DFT results

zeta-V2O5 (C2/m); DFT-HSE06; calculated least direct gap: 3.21 eV; vs observed: V2O5 (Pmmn): smallest direct gap 2.3 eV (powder, diffuse reflectance)
La2Pt2O7 (Fd-3m, No. 227); DFT-HSE06; calculated band gap: 2.51 eV
IrSnGe3 (10-11) surface (P3121, No. 152); learned potential, on a structure that it relaxed and DFT didn't; adsorption energy of CO by a learned potential, on a structure that it relaxed and DFT didn't: -1.38 eV
Nd2O3 (neodymium oxide) (R-3c, No. 167); DFT-HSE06 (remark: 4f levels left out); calculated least direct gap: 5.65 eV; vs observed: Nd2O3 (C-form, Ia-3): optical gap 4.0 eV (film, 298 K, UV absorption edge)
KTb3Ni8As8 (P4/mmm); DFT-r2SCAN; mean surface energy of the equilibrium shape: 0.70 J/m²; share of the equilibrium shape on its main form of face: 45 %; flatness of the equilibrium shape: 2.4; elongation of the equilibrium shape: 1; sphericity of the equilibrium shape: 0.82; formation energy of a 5 nm particle: -0.627 eV per atom
Ag15GaSn7TcSe8S16 (P1, No. 1); DFT-HSE06; calculated band gap: 1.00 eV
Cd2Zn (11-20) surface (P-3m1, No. 164); r²SCAN+rVV10; work function: 4.08 eV
La2HfO5 (Pnma), (210) surface; G0W0 from r²SCAN, with the vacuum from r²SCAN; ionisation energy by G0W0 at the most stable face: 7.25 eV; electron affinity by G0W0 at the most stable face: 1.15 eV
ordered HfGe0.5Si0.5 (001) surface (Pmma, No. 51), slab: large; RPBE; adsorption energy of CO by RPBE: -0.92 eV
KMn2(PO4)3 (R-3, No. 148); r²SCAN+U; energy of formation: -2.28 eV/atom
ordered In0.2Ga0.8As (P21, No. 4); DFT-HSE06; calculated least direct gap: 1.20 eV; calculated band gap with spin-orbit coupling: 1.08 eV; vs observed: In0.2Ga0.8As (alloy, F-43m): band gap 1.13 eV (film, 300 K, direct; epitaxial single crystal on (100) GaAs, n = 1e17-1e18 cm-3, electroreflectance), band gap 1.13 eV (film, 300 K, direct, epitaxial single crystal on (100) GaAs, n = 1e17 to 1e18 cm-3, electroreflectance)
ZrTiMoO7 (P21/c, No. 14); G0W0 from r²SCAN; calculated band gap by G0W0: 4.28 eV
Ca2Cd15Al2Si6O32 (P-1), neutral Cd vacancy; DFT-r2SCAN; change of the net moment by a vacancy: 1.99 μB
MgSb2S4 (Pnma, No. 62); DFT-HSE06; calculated least direct gap: 1.97 eV; calculated band gap with spin-orbit coupling: 1.93 eV
Pt3Cu2B (Cmcm, No. 63); r²SCAN+D4; shear modulus: 58 GPa; Young's modulus: 160 GPa
VAs (vanadium arsenide) (P63/mmc, No. 194); r²SCAN+rVV10; energy of formation: -0.67 eV/atom
Rh2O3 (Pbcn); DFT-r2SCAN; volume: 10.2 Å³/atom
KSiON (P212121, No. 19); DFT-r2SCAN; net moment: 0.00 μB/atom
ZrTi5N6 (C2/m, No. 12), neutral N vacancy defect (Vac(N)), N-rich growth conditions; DFT-r2SCAN; defect formation energy: 3.01 eV
Y3Ag2Al7 (R-3m, No. 166); DFT-r2SCAN; bulk modulus: 92 GPa
Ni11CuB12 (Cm); DFT-r2SCAN; density: 7.27 g/cm³; energy above competing phases: 36 meV/atom; cohesive energy: 5.56 eV/atom; states at Fermi level: 0.29 per eV per atom
Ba3Ta3O10 (C2/m, No. 12); DFT-r2SCAN; energy of formation: -3.23 eV/atom
KAlO(TeO3) (Cmc21); DFT-r2SCAN; volume: 16.2 Å³/atom
SrPbTe2 (P4/mmm, No. 123); r²SCAN+rVV10; net moment: 0.00 μB/atom
HgI2-type zinc chloride; r²SCAN+rVV10; density: 3.20 g/cm³; energy above competing phases: -740 meV/atom; cohesive energy: 2.86 eV/atom; vs observed: density 3.09 g/cm³ (β, calculated from lattice parameters); ZnCl2 (phase not stated): cohesive energy 2.67 eV per atom
NiAs2 (nickel diarsenide) (Pbca, No. 61); DFT-r2SCAN; energy of formation: -0.28 eV/atom
Y2Ir2O7 (Fd-3m); DFT-r2SCAN; bulk modulus: 218 GPa
HgSn4Se4 (711) surface (C2/m, No. 12); r²SCAN+rVV10 (remark: perhaps lowered by a distortion); surface energy: 0.29 J/m2
pyroxene CaNiGe2O6 (22-1) surface; r²SCAN+U; surface energy: 1.07 J/m2
ScPtGe (Pnma), (201) surface; DFT-r2SCAN; surface energy: 1.47 J/m2
Li6MgTe4 (Fd-3m, No. 227); r²SCAN+rVV10; calculated band gap: 2.95 eV
Pt2Hf8N7 (R-3m, No. 166); DFT-r2SCAN; net moment: 0.00 μB/atom